| Compound | Space group | System | Method | Remark | Result | experiment |
|---|---|---|---|---|---|---|
| orthorhombic PNbO4 | Pna2_1 | - | DFT-PBEsol | doubtful | directionally averaged hole effective mass (harmonic mean) 2.692 m_e | - |
| Zr2SSe3 | Cm | sheet, 1 layer | DFT (LDA) | doubtful: it includes the strain energy of another functional's geometry | enthalpy of formation -1.36 eV/atom | - |
| ZnGeS3 | - | 2D sheet | DFT-PBEsol | doubtful | E_vac − EF 6.67 eV | - |
| C | Fd-3m | (111) surface, 4.1 Å film, hydrogen-capped | DFT-PBE | - | VBM depth below vacuum 4.09 eV | - |
| orthorhombic SiCO4 | C222_1 | B-on-C substitution, 1/4 substitution | PET-OMat-S (machine-learned potential) | - | substitution energy -2.33 eV | - |
| trigonal HfZrTiSe6 | P3m1 | Nb-on-Zr substitution, 1/4 substitution | PBE+D3(BJ) | - | substitution energy 1.64 eV | - |
| trigonal ordered Hf0.5Zr0.5N | P-3m1 | - | rSCAN | doubtful: it includes the strain energy of another functional's geometry | enthalpy of formation -2.01 eV/atom | - |
| CoNiSi4 | P4/mmm | (101) surface, 6.2 Å film | DFT-PBEsol | - | E_vac − EF 5.04 eV | - |
| body-centered cubic nickel | - | - | PET-OMat-S (machine-learned potential) | - | C11 155.7 GPa; C12 221.9 GPa; C44 156.6 GPa | - |
| rhombohedral tantalum(IV) sulfide (TaS2) | R-3m | 2D sheet, 2-layer | rev-vdW-DF2 | - | E_vac − EF 5.28 eV | TaS2 (P63/mmc): work function = 5.6 eV |
| orthorhombic TaWSi4 | Cmmm | neutral W-site vacancy, 36-atom supercell, referenced to the pure elements | RPBE | doubtful: it includes the strain energy of another functional's geometry | ΔEf 4.20 eV | - |
| monoclinic Hf2ZrS6 | C2/m | 2D sheet, 2-layer | PBE0@PBE | - | calculated direct gap Eg,dir 2.849 eV | - |
| trigonal GeBi4Te7 | P-3m1 | neutral Te-on-Bi antisite (site 1 of 2), 36-atom supercell, referenced to the pure elements | rVV10 | - | ΔEf 1.27 eV | - |
| trigonal W2MoCrN4 | P-3m1 | vanadium-on-Cr substitution, 1/4 substitution | DFT (LDA) | - | density of states within about 0.4 eV of the Fermi energy 0.450 states/eV per atom; total magnetic moment per cell 0.000 Bohr magnetons; maximum atom-resolved spin moment 0.000 Bohr magnetons | - |
| monoclinic ordered Cd0.6Hg0.4Se0.4Te0.6 | Cm | Al-on-Hg substitution (next to 4 Te), 1/6 substitution | WC | - | calculated occupied-unoccupied gap 0.000 eV | - |
| ordered WSe0.25S1.75 | - | neutral S-site vacancy (site 2 of 3) in a sheet, 36 atoms/cell | HSE06@PBE | doubtful | EA 4.04 eV | - |
| wurtzite aluminium nitride | P6_3mc | neutral O interstitial, N-rich environment, 36 atoms per supercell | LAK | doubtful: it includes the strain energy of another functional's geometry | ΔEf 1.42 eV | - |
| Al4PAs2Sb | R3m | - | DFT-HSE06 | - | calculated widest DOS gap near the Fermi level EF 1.105 eV; calculated occupied-unoccupied gap 1.105 eV | - |
| (110) zinc-blende gallium(III) antimonide surface | - | 4.4 Å slab | DFT-PBE | - | surface energy σ 0.36 J/m2 | - |
| (010) orthorhombic NbMo surface | Cmmm | 11.5 Å slab | DFT-PBE | - | nearest-neighbor distance averaged over all atoms 2.744 Å; extent of the slab's atomic coordinates along the surface normal 9.223 Å; minimum distance between any two atoms 2.689 Å | - |
| rhombohedral aluminium oxide (Al2O3) | R3m | (11-20) facet, 7.5 Å slab | DFT-HSE06 | - | calculated direct gap Eg,dir 5.085 eV | bulk Al2O3 (α, R-3c): band gap = 8.7 eV (single crystal) |
| In3P2Sb | I-4m2 | (100) surface, 6.5 Å film | HSE06+D3(BJ) | - | VBM depth below vacuum 5.04 eV | - |
| Li2HCl | R-3m | (10-10) surface, 5.8 Å film | DFT-PBEsol | - | surface energy σ 0.22 J/m2 | - |
| Li2TaNbO6 | R-3 | - | MACE-MPA-0 (machine-learned potential) | - | bulk modulus B 141 GPa | - |